First-principles data

1. orthorhombic Sb2Se3 (Pnma), As substituting for Se (3-fold site), 8.33% As: r2SCAN+D3(BJ) lattice constant a 12.21 Å, lattice constant b 3.969 Å, lattice constant c 11.31 Å, mean distance from the doped site to its 3 nearest neighbours 2.703 Å, change in volume per atom -0.719 %
2. FeB-type lanthanum monosilicide, (010) facet, 4.0 Å film: DFT-r2SCAN ionization potential 2.64 eV
3. calcite calcium carbonate, neutral Li interstitial (Li_i), 40-atom cell, from the pure elements: MS2 (remark: doubtful: it includes the strain energy of another functional's geometry) formation energy 0.91 eV
4. NbMoB4 (Pmmm, no. 47): DFT-PBEsol density of states within about 0.4 eV of the Fermi level 0.407 states/eV per atom
5. Mn2PtNi5 (P4/mmm, no. 123), substitutional Cu on the Ni site (CuNi) (next to 4 Mn and 8 Ni), 5% Cu: DFT-r2SCAN density of states within about 0.4 eV of the Fermi level 0.611 states/eV per atom, spin polarisation near the Fermi level -31.56 %, net spin moment of the cell 43.34 μB, largest spin moment on one atom 3.736 μB
6. Hg2Zn3S4Se (R3m): Stillinger-Weber (force field) volume 22.4 Å³ per atom
7. PbSb2O6-type CaSb2O6 (P-31m): DFT-PBEsol volume 13.5 Å³ per atom [measured: volume = 13.27 Å³/atom (294 K, diffraction)]
8. Al2CS (R-3m), neutral S-on-Al antisite, 28-atom cell, from the pure elements: MACE-MPA-0 (machine-learned potential) formation energy 3.64 eV